DFT results

| Compound | Space group | System | Theory | Volume [Å³ per atom] | observed |
|---|---|---|---|---|---|
| Hg3ScOF7 | #156 | - | r2SCAN+D4 | 14.9 | - |
| Ca2RhH6 | #139 | - | r²SCAN | 9.7 | - |
| LiYAu2P2 | #164 | - | r²SCAN | 18.4 | - |
| Cs2Ag3BH4 | R3m | - | r2SCAN+rVV10 | 21.7 | - |
| Th3CSb | Cmcm | - | r²SCAN | 26.2 | - |
| AlTaWO7 | #160 | - | r²SCAN | 19.5 | - |
| LuYS2 | R-3m | - | r²SCAN | 20.2 | - |
| GeF2 | #40 | no spin | r²SCAN | 16.8 | GeF2 (P212121): volume 16.73 Å³/atom (diffraction) |
| La2NBr | #194 | - | r²SCAN | 23.5 | - |
| ZnSiB2O6 | P2 | - | r²SCAN | 10.2 | - |
| Heusler ScAu2In | - | - | r²SCAN | 19.1 | volume 18.73 Å³/atom (diffraction) |
| YZnAl | #186 | - | r²SCAN | 20.6 | - |
| CaB8O6 | R-3m | - | r²SCAN | 10.0 | - |
| NaZrTcH6 | R-3m | - | r²SCAN | 9.1 | - |
| RbLaO2 | #166 | - | r²SCAN | 19.9 | volume 19.82 Å³/atom (diffraction) |
| LiYAl2 | #123 | - | r²SCAN | 20.2 | - |
| KNaBiSbSe4 | #5 | - | r2SCAN+rVV10 | 28.9 | - |
| LiAlSe2 | P3m1 | - | GGA-PBE | 25.1 | - |
| Li4OsH6 | #167 | - | r2SCAN+rVV10 | 8.7 | - |
| TlP2N3F2 | #150 | - | r²SCAN | 13.8 | - |
| Hg2WO4 | #15 | - | r2SCAN+rVV10 | 16.1 | - |
| Li2TiWO6 | #7 | - | r²SCAN | 10.4 | - |
| SrCdGeSe4 | Ama2 | - | r2SCAN+rVV10 | 27.6 | - |
| CuGe2P3 | #44 | - | r²SCAN | 19.2 | - |